Calculated properties

Within r2SCAN, SrNi5GaP2 (Cmcm, no. 63) is found to have an atomic volume of 14.0 Å³ per atom.
Within r2SCAN+rVV10, LiAgCu2O4 (C2/m) is found to have an atomic volume of 10.3 Å³ per atom.
MnO (P42/mnm) was studied in r2SCAN+U, where its atomic volume equals 13.9 Å³ per atom. When MnO (Fm-3m) is measured, the volume is 10.97 Å³/atom (diffraction).
Within r2SCAN+rVV10, PoTe2 (P-3m1, no. 164) is found to have an atomic volume of 35.3 Å³ per atom.
hafnium disulfide (P6_3mc, no. 186) was studied in r2SCAN+rVV10, where its atomic volume equals 22.6 Å³ per atom.
Within r2SCAN, Cs3MgF5 (P6_3/mcm, no. 193) (NSP calculation) is found to have an atomic volume of 20.8 Å³ per atom.
Within PBE, Rb2LiAlF6 (Fm-3m, no. 225) is found to have an atomic volume of 13.9 Å³ per atom.
Li2Mo5Ga (P4/mmm, no. 123) was studied in PBE, where its atomic volume equals 15.0 Å³ per atom.
Within r2SCAN+rVV10, rock-salt barium oxide is found to have an atomic volume of 21.0 Å³ per atom.
LiYbSn (P-6m2, no. 187) (NSP calculation) was studied in r2SCAN, where its atomic volume equals 24.0 Å³ per atom.
Within r2SCAN, BaY(BO3)(CO3) (P2_1/m, no. 11) is found to have an atomic volume of 13.0 Å³ per atom.
Sc6NiSi3 (P6_3/m, no. 176) was studied in r2SCAN, where its atomic volume equals 19.8 Å³ per atom.
Li2CdGeSe4 (I-42m, no. 121) was studied in HSEsol, where its atomic volume equals 23.8 Å³ per atom.
Within r2SCAN+D4, LuOI (P4/nmm) is found to have an atomic volume of 22.9 Å³ per atom. In experiments on it, the volume is 22.80 Å³/atom (293 K, diffraction).
Within r2SCANh, SrAg3O4 (Pm-3n, no. 223) is found to have an atomic volume of 13.8 Å³ per atom.
Within r2SCAN, aluminum telluride (Cc, no. 9) is found to have an atomic volume of 32.8 Å³ per atom.